First-principles data

Calculations on Ir3NiSi8 (Pmmm) with DFT (PBE) yield a mean density of states in a window of roughly ±0.4 eV centred on EF of 0.277 states/eV per atom.
Calculations on Sc2V2PtCu (P4/mmm) with r2SCAN meta-GGA yield a mean density of states in a window of roughly ±0.2 eV centred on EF of 0.834 states/eV per atom.
With SCAN, we obtain for MnTiO3 (R3c) a computed Eg^dir of 1.540 eV.
With MACE-MPA-0 (machine-learned potential), we obtain for Zr2Ge2SeO (P4mm) (remark: without LO-TO splitting) a top zone-centre optical mode of 304 cm-1.
Calculations on clinoenstatite (MgSiO3) (P2_1/c) (+1.2% [100] uniaxial strain) with rigid-ion Morse (force field) yield a cell volume per atom of 11 Å³ per atom. When unstrained MgSiO3 (P21/c) is measured, the volume is 10.39 Å³/atom (diffraction).
With PET-MAD-S 1.6 (machine-learned potential), we obtain for In3GaP4 (I422) a cell volume per atom of 20 Å³ per atom.
Calculations on ZrMoN2 (P-6m2) with DFT-LDA yield a mean density of states in a window of roughly ±0.2 eV centred on EF of 0.275 states/eV per atom.
With PET-OMAD-S (machine-learned potential), we obtain for HgSiSb2 (R3m) (remark: doubtful: it includes the strain energy of another functional's geometry) a formation energy per atom of 0.3 eV/atom.
With SevenNet-l3i5 (machine-learned potential), we obtain for Pb2TiRuO6 (I4/m) a lowest Γ-point phonon frequency excluding acoustic modes (imaginary reported as negative) of -28.71 cm-1.
Calculations on Cd2As2O7 (Fd-3m) with PBE+D3 (remark: doubtful: it includes the strain energy of another functional's geometry) yield a formation energy per atom of -1.0 eV/atom.
Calculations on Ba2LaCu3O7 (Pmmm) (under biaxial strain of +3% in the (001) plane) with DFT (PBEsol) (remark: doubtful) yield a mean density of states in a window of roughly ±0.4 eV centred on EF of 0.459 states/eV per atom.
Calculations on β-PbO2 (P42/mnm) (+1.6% uniaxial strain along [110]) with DFT-LDA yield a cell volume per atom of 14 Å³ per atom. When unstrained PbO2 (P42/mnm) is measured, the volume is 13.87 Å³/atom (diffraction).
Calculations on SnGeSe4 (P2/m) with PBE+D3(BJ) yield a unit-cell edge length a of 5.930 Å, a cell parameter along the b axis of 3.721 Å, a cell length c of 6.465 Å, a crystal density of 5.904 g/cc, an average nearest-neighbour interatomic distance of 2.619 Å and an angle between the a and c axes of the conventional cell of 90.04 °.
Calculations on CuGa5Se8 (P-42m) (-3.6% [110] uniaxial strain) with mBJ yield a computed energy band gap of 1.0 eV.
Calculations on Ir3Ge7-type Mo3Sb7 (under 1 GPa) with WC yield a computed energy band gap of 0.0 eV.
With SevenNet-0 (machine-learned potential), we obtain for SrTi2SnO6 (Fm-3m) a cell volume per atom of 12 Å³ per atom.
With DFT (PBE), we obtain for LiAg3Rh2O6 (C2/m) (+1.5% [001] uniaxial strain) a largest Rh–ligand distance in the first coordination shell of 2.008 Å and an average transverse strain of -0.596 %.
With optB88-vdW, we obtain for La2LuAlO6 (P-6m2) an electron band mass of 0.44 m0.
With PBE+D3(BJ), we obtain for WMoS2Te2 (P-6m2) a bulk modulus K of 58 GPa.
Calculations on LaBi2O4Cl (P4/mmm) (under +2.25% shear between [110] and [001]) with DFT (PBEsol) yield a lowest Γ-point phonon frequency excluding acoustic modes (imaginary reported as negative) of 51.18 cm-1.
With DFT (PBEsol), we obtain for Na2CoGeO4 (Pmn2_1) (under biaxial strain of +2% in the (100) plane) a largest Ge–ligand distance in the first coordination shell of 1.797 Å and a strain along the (100) plane normal of -1.196 %.
Calculations on GeSi2N4 (Imma) (under biaxial strain of +1.6% in the (001) plane) with GFN1-xTB (tight binding) (remark: without LO-TO splitting) yield a top zone-centre optical mode of 720 cm-1.
Calculations on Ga3PAs2 (P3m1) with PET-OMat-S (machine-learned potential) yield a bulk modulus K of 64 GPa.
With rev-vdW-DF2, we obtain for MoSeTe (P-6m2) (under biaxial strain of -2.4% in the (0001) plane) a computed energy band gap of 0.3 eV.
Calculations on BiSbTe3 (P2/m) (+1% [010] uniaxial strain) with PBE+D3(BJ) (remark: doubtful) yield a strain-induced change in total energy of 0.510 meV per atom.
Calculations on PbSi5C6 (P3m1) with PET-OMAD-S+D3(BJ) (machine-learned potential) yield a formation energy per atom of 0.1 eV/atom.
Calculations on HfO2 (I4/m) (on the lattice of TiO2) with HSE03 yield a computed Eg^dir of 6.628 eV. Experimentally, unstrained HfO2 (phase not stated) has a smallest direct gap of 5.9 eV.
Calculations on LiRuF6 (R-3) with MACE-MPA-0 (machine-learned potential) yield a cell volume per atom of 14 Å³ per atom.
With DFT (PBE), we obtain for LaCo3Si (P4/nmm) a unit-cell edge length a of 5.719 Å and a cell length c of 4.840 Å.
Calculations on Ru2Mo (P-3m1) with DFT (PBE) yield a mean density of states in a window of roughly ±0.2 eV centred on EF of 0.983 states/eV per atom and an average band velocity magnitude at EF of 3.896 10⁵ m/s.
With SevenNet-l3i5 (machine-learned potential), we obtain for γ-Co2SiO4 a cell volume per atom of 10 Å³ per atom. Experiment gives Co2SiO4 (Pnma) a volume of 10.56 Å³/atom (300 K, diffraction).
With r2SCAN meta-GGA, we obtain for an ultrathin sheet of VMoO5 (+1% in-plane uniaxial strain perpendicular to the shortest lattice vector) (remark: doubtful) a magnetization M of 0.1 Bohr magnetons per atom.